DFT results

Formula & Space group & System & observed & Method & Total magnetic moment per atom [μB per atom] \\
\hline
monoclinic IrNi5(110) slab & C2/m & 12.8 Å film & - & DFT-r2SCAN & 0.8 \\
tetragonal Co2Zn2Ga(100) slab & P4/mbm & 11.8 Å film & - & AM05 & 0.1 \\
KCoCl3 & - & thin (10-10)-oriented layer, about 12 Å thick (on the ordered crystal's own axes), with Cs for the outermost K & - & HISS & 0.6 \\
MnRu2As & Fm-3m & - & - & WC & 1.0 \\
IrCoAl2 & P4/mmm & (110) surface, 8.3 Å film & - & DFT-r2SCAN & 0.2 \\
tetragonal VRuCoGa & P4mm & - & VRuCoGa (alloy, Pm-3m): saturation moment per atom = 0.21 μB (5 K, VSM magnetisation isotherm up to 40 kOe) & DFT-r2SCAN & 0.3 \\
tetragonal SrFeRhAs2(100) slab & I-4m2 & 7.9 Å film & - & v2-sregTM & 0.4 \\
cubic Fe12Co3Ni & Pm-3m & - & - & DFT-r2SCAN & 2.4 \\